{"formula": "Ru2FeLa2", "sg": "Immm", "xc": "r2SCAN meta-GGA", "largest spin magnetic moment in an atom-centered sphere [μB]": 2.98}
{"formula": "Yb3ScO6", "sg": "R-3", "xc": "r2SCAN meta-GGA", "E_f [eV/atom]": -3.55}
{"formula": "monoclinic Cu2SiS3", "expt.": "band gap = 2.56 eV (powder)", "xc": "HSE06 hybrid DFT", "calculated smallest direct band-gap energy Eg,dir [eV]": 2.46, "bandgap calculated with spin–orbit coupling (SOC) [eV]": 2.46}
{"formula": "Hf2V3Rh", "sg": "R-3m", "xc": "r2SCAN meta-GGA", "cell volume per atom [Å3/atom]": 16.1}